hexagonal HNbS$_{2}$ (#194)
functional: QSGW with the vertex
quasiparticle band gap from QSGW including vertex corrections: 2.26 eV
minimum direct band gap from QSGW with vertex corrections: 2.73 eV

KTlAl2Te4 (I-4)
functional: QSGW with the vertex
quasiparticle band gap from QSGW including vertex corrections: 3.29 eV
minimum direct band gap from QSGW with vertex corrections: 3.44 eV

orthorhombic Al$_{5}$AsO$_{9}$ (#36)
functional: QSGW with the vertex
quasiparticle band gap from QSGW including vertex corrections: 8.39 eV
minimum direct band gap from QSGW with vertex corrections: 8.50 eV

tetragonal AsOYZn (#129)
functional: QSGW with the vertex
quasiparticle band gap from QSGW including vertex corrections: 2.07 eV
minimum direct band gap from QSGW with vertex corrections: 2.13 eV
experiment: band gap 1.9 eV (optical)

cubic AuInZr (#216)
functional: QSGW with the vertex
quasiparticle band gap from QSGW including vertex corrections: 0.53 eV
minimum direct band gap from QSGW with vertex corrections: 0.63 eV

trigonal CaMg$_{2}$N$_{2}$ (#164)
functional: QSGW with the vertex
quasiparticle band gap from QSGW including vertex corrections: 3.92 eV
minimum direct band gap from QSGW with vertex corrections: 3.92 eV
experiment: band gap 3.25 eV (powder, optical reflectance), band gap 3.2 eV (trigonal P-3m1, powder, 300 K, diffuse reflectance)

1T-HfS2 (P-3m1)
functional: QSGW with the vertex
quasiparticle band gap from QSGW including vertex corrections: 2.25 eV
minimum direct band gap from QSGW with vertex corrections: 3.12 eV
experiment: band gap 1.96 eV (1T octahedral layered)